Calculated properties

LuCd4O(BO3)3 in Cm; rev-vdW-DF2; calculated bandgap energy 2.0 eV
platinum selenide PtSe<sub>2</sub> in P-3m1, #164; HSEsol; average volume per atom 21 Å3/atom [experimental value: volume 20.18 Å³/atom (diffraction)]
nickel chromium oxide NiCr<sub>2</sub>O<sub>4</sub> in Fd-3m, #227; HSEsol; incompressibility 204 GPa [experimental value: NiCr2O4 (I41/amd): bulk modulus 183 GPa (powder, 300 K, synchrotron XRD in helium-loaded diamond-anvil cell)]
RuO2 in P42/mnm; HSE06 hybrid DFT; calculated direct gap E<sub>g</sub>^dir 0.64 eV
thallium copper tin sulfide Tl<sub>2</sub>Cu<sub>2</sub>SnS<sub>4</sub> in Ibam, #72, on the r2SCAN structure; PBE0; calculated direct gap E<sub>g</sub>^dir 2.21 eV
indium aluminum phosphide InAlP<sub>2</sub> in I-42d, #122; HSE06+D3; calculated direct gap E<sub>g</sub>^dir 2.29 eV [experimental value: Al0.5In0.5P (alloy, F-43m): smallest direct gap 2.61 eV (film, 6e+17 carriers per cm³, p-type cladding layer in laser structure, photoreflectance)]
iron carbide Fe<sub>7</sub>C<sub>3</sub> in Pnma, #62; DFT (PBE); incompressibility 244 GPa [experimental value: Fe7C3 (hexagonal, ferromagnetic, P63mc): bulk modulus 201 GPa (300 K, powder XRD in diamond-anvil cell and multi-anvil press)]
B<sub>4</sub>C in Cm, #8; BLYP; high-frequency dielectric constant 6.77
cadmium phosphide CdP<sub>4</sub> in P2<sub>1</sub>/c, #14; LAK; average volume per atom 22 Å3/atom [experimental value: volume 20.67 Å³/atom (diffraction)]
Li<sub>2</sub>SiO<sub>3</sub> in Cmc2<sub>1</sub>, #36, on the r2SCAN structure; G₀W₀@r²SCAN; calculated direct gap E<sub>g</sub>^dir 9.34 eV
YAG (Y3Al5O12) in Ia-3d; B3LYP; enthalpy of formation -3.7 eV per atom [experimental value: formation enthalpy -7177 kJ/mol (298 K, calorimetry)]
Co4Nb2O9 in P-3c1; HSEsol (remark: in its own antiferromagnetic order); magnetic moment 0.0 μ_B/atom